Calculated properties

formula; space group; system; method; remark; result; observed
tetragonal ordered Ta₁.₅Nb₀.₅Mo; P4/mmm; -; r²SCAN; -; density of states N(E) averaged over approximately EF ± 0.2 eV 0.926 states/eV per atom; -
TiGeO4; P21/c; (001) surface, 9.8 Å film; HSE; -; VBM depth below vacuum 7.9 eV; -
rhombohedral intermetallic Au₂In₂SnBi; R3m; (11-20) slab, thickness t = 4.6 Å; HSE; -; density of states N(E) averaged over approximately EF ± 0.2 eV 0.337 states/eV per atom; -
tetragonal Ta₂V₂Cr₇WMo₄; I-42m; -; GGA-PBEsol; -; enthalpy of formation 0.0 eV/atom; -
rhombohedral intermetallic Ta₂Mo₃Fe; R-3m; -; GGA-PBEsol; -; average volume per atom 16 Å³/atom; -
Nb2W6Mo3; C2/m; (110) surface, 8.8 Å film; GGA-PBEsol; -; specific surface energy 3.4 J/m²; -
tetragonal AuAsO₄; I-4; (100) slab, thickness t = 6.0 Å; r²SCAN; -; VBM depth below vacuum 8.0 eV; -
HPb2PF10; P-1; Ge substituting for Pb, 1 in 4; DD-RSH-CAM; -; "calculated largest spacing between adjacent energy levels near the Fermi level 8.339 eV; calculated energy gap between occupied and unoccupied states 8.339 eV"; -
tetragonal intermetallic AuZn₂Ga; P4/mmm; (110) slab, thickness t = 7.4 Å; vdW-DF2; -; specific surface energy 0.2 J/m²; -
2H-WTe₂; P6₃/mmc; Ru_W center, 1 out of 8; GGA-PBEsol; -; "calculated largest spacing between adjacent energy levels near the Fermi level 0.249 eV; calculated energy gap between occupied and unoccupied states 0.249 eV"; WTe2 (1T' monolayer, Pmn21): band gap 0.06 eV (monolayer, film, ARPES)
Sr3RuO6; R-3; neutral O vacancy (site 2 of 2), 40-atom cell; GGA-PBEsol; -; "density of states N(E) averaged over approximately EF ± 0.4 eV 0.349 states/eV per atom; spin polarization ratio near the Fermi energy 91.15 %; total spin magnetic moment of the cell 10 Bohr magnetons; maximum site-projected spin moment 1.388 Bohr magnetons"; -
tetragonal intermetallic RhPdZnAl; P4mm; (110) slab, thickness t = 8.5 Å; HSE; -; work function Φ 4.7 eV; -
tetragonal yttrium nickel silicide (YNiSi); I4₁md; -; r²SCAN; -; density of states N(E) averaged over approximately EF ± 0.4 eV 0.663 states/eV per atom; -
hexagonal intermetallic MoCo₅; P-62m; (10-10) slab, thickness t = 7.5 Å; r2SCAN+rVV10; -; net spin moment 1.3 Bohr magnetons per atom; -
BaIr2; P4332; Si substituting for Ir, 1 in 16; r2SCAN+SOC; -; density of states N(E) averaged over approximately EF ± 0.4 eV 0.534 states/eV per atom; -
monoclinic yttrium scandium aluminum nitride (Y₃Sc₂AlN₆); C2/m; (010) slab, thickness t = 14.7 Å; r2SCAN+rVV10; -; calculated E_gap 0.6 eV; -
Co4In3Sn4Pb; Amm2; -; HSE; -; calculated E_gap 0.0 eV; -
tetragonal intermetallic NbSn₂; I4/mcm; (101) slab, thickness t = 8.6 Å; LDA; -; density of states N(E) averaged over approximately EF ± 0.2 eV 0.625 states/eV per atom; -
monoclinic ordered Sn₀.₇₅Ge₀.₂₅S₀.₂₅Se₁.₇₅; Cm; -; mBEEF; -; "calculated largest spacing between adjacent energy levels near the Fermi level 0.776 eV; calculated energy gap between occupied and unoccupied states 0.776 eV"; -
hexagonal intermetallic Hf₂IrAl₃; P6₃/mmc; (10-10) slab, thickness t = 4.5 Å; r²SCAN; -; calculated E_gap 0.0 eV; -
BaIr2B2; I4/mmm; neutral C interstitial, 25-atom cell; BLYP; -; density of states N(E) averaged over approximately EF ± 0.4 eV 0.318 states/eV per atom; -
Cr2Nb2C3Si; P3m1; Sn substituting for Si (12-fold site), 25% Sn; r²SCAN; -; "cell parameter a 3.095 Å; c-axis length 22.53 Å; mean distance between the dopant and its 12 nearest neighbours 3.048 Å; change in cell volume per atom 2.013 %"; -
Zr2TiPd2Ni2As4; Pm; -; r²SCAN; -; enthalpy of formation -0.9 eV/atom; -
rhombohedral Hf₂PSe₂; R-3m; 2D sheet, 2L; rVV10; doubtful; work function Φ 5.2 eV; -